Calculated properties

cubic Cd2Ta2O6Se (space group Fd-3m) by r2SCAN => atomic volume 14 Å³/atom
delafossite YCuO2 (space group R-3m) by r2SCAN => atomic volume 15 Å³/atom
monoclinic LiInHPO3 (space group C2) by r²SCAN+rVV10 => atomic volume 14 Å³/atom
hexagonal CsPbBr3 (space group P63/mmc) by r²SCAN+rVV10 => atomic volume 39 Å³/atom [observed: CsPbBr3 (Pnma): volume = 39.83 Å³/atom (diffraction)]
trigonal Ga7Zr3N9 (space group P3m1) by r2SCAN => atomic volume 12 Å³/atom
trigonal MgBi (space group P-3m1) by r2SCAN => atomic volume 31 Å³/atom
tetragonal Ti2NbW3O7 (space group P4mm) by r2SCAN => atomic volume 11 Å³/atom
rhombohedral Y2NiCoO6 (space group R-3) by r²SCAN+U => atomic volume 11 Å³/atom
orthorhombic PtAlSi (space group Pnma) by r2SCAN => atomic volume 16 Å³/atom
trigonal Ir2Pt2B (space group P3m1) by r2SCAN => atomic volume 13 Å³/atom
monoclinic In2(CN2)3 (space group C2/m) by r2SCAN => atomic volume 14 Å³/atom
tetragonal BaAgTeCl (space group P4/nmm) by r²SCAN+rVV10 => atomic volume 29 Å³/atom